How well do first-principles methods describe Sm3Ni6Ga2 (Im-3m)?

Volume
- calculated, r²SCAN: 16.16 Å³/atom
- calculated, GGA-PBE: 16.46 Å³/atom
- measured: 16.45 Å³/atom (diffraction)

Lattice constant a
- calculated, GGA-PBE: 8.98 Å
- measured: 8.978 Å (diffraction)